First-principles data

When NpPd2Si2 (I4/mmm) is calculated with LDA, the net moment is 0.00 μB/atom. When trinickel silicide (Pm-3m) (-2% biaxial strain in the (110) plane) is calculated with MS2, the theoretical band gap is 0.00 eV. In experiments on unstrained Ni3Si (Pm-3m), the band gap is 0 eV (metallic, no gap). We ran HSE06 on EuAuZn2Ge (I4mm) and found that its volume is 20.6 Å³/atom. We ran PBEsol on Mn2Pd4InSn (R-3m) (spins ferromagnetic) and found that its lattice constant a is 4.466 Å, its lattice constant c is 21.87 Å, its density is 10.14 g/cm³ and its mean distance to the nearest neighbour is 2.723 Å. When ScAl4N5 (Immm) (-3.6% biaxial strain in the (001) plane) is calculated with r2SCAN, the reflectance at 589 nm is 18.01 %, the refractive index at 589 nm is 2.475, the extinction coefficient at 589 nm is 0.022, the refractive index at 193 nm is 2.627 and the extinction coefficient at 193 nm is 0.634. Experimentally, Al0.8Sc0.2N (wurtzite, P63mc) has a refractive index of 2.124 (film, at 1550 nm, in the basal plane, prism coupling). We ran HSEsol on Hf2NbGa2 (P4/mbm) and found that its theoretical band gap is 0.00 eV. When AuPd2CuSn2 (P3m1) (-0.5% uniaxial strain along [1-100]) is calculated with PBEsol, the volume is 16.7 Å³/atom. We ran rSCAN on CaMgGa2Al (I-4m2) and found that its density of states within about 0.2 eV of the Fermi level is 0.220 states/eV per atom. We ran SOGGA11-X on Ba3W2O9 (R-3m) and found that its theoretical band gap is 6.28 eV. When CO2 (P42/mnm) (at 6 GPa) is calculated with SevenNet-0+D3(BJ) (machine-learned potential), the volume is 10.5 Å³/atom. Experiment gives CO2 (Pa-3) at ambient pressure a volume of 14.82 Å³/atom (150 K, diffraction). When Mn2GeBr6 (P-31m) is calculated with r2SCAN+rVV10, the elastic constant C33 is 23.93 GPa, the elastic constant C44 is 5.91 GPa, the largest spin moment on one atom is 4.504 μB and the Poisson's ratio (Hill average) is 0.280. When Cd4Zn4Se7Te (Pmm2) is calculated with MS0, the hole mass (harmonic mean over directions) is 0.248 m_e. We ran HSE06 on K2AgF3 (P-3m1) and found that its volume is 17.9 Å³/atom. When HfMnIrSn (F-43m) is calculated with r2SCAN, the bulk modulus is 210 GPa. When Ti2RuNiBi2 (I-42d) is calculated with r2SCAN, the hole mass (harmonic mean over directions) is 0.654 m_e. When Ti2Ta2Cr2C3 (C2/m) (on the lattice of Ti2Ta2Nb2C3) is calculated with PBEsol, the density of states within about 0.2 eV of the Fermi level is 0.590 states/eV per atom.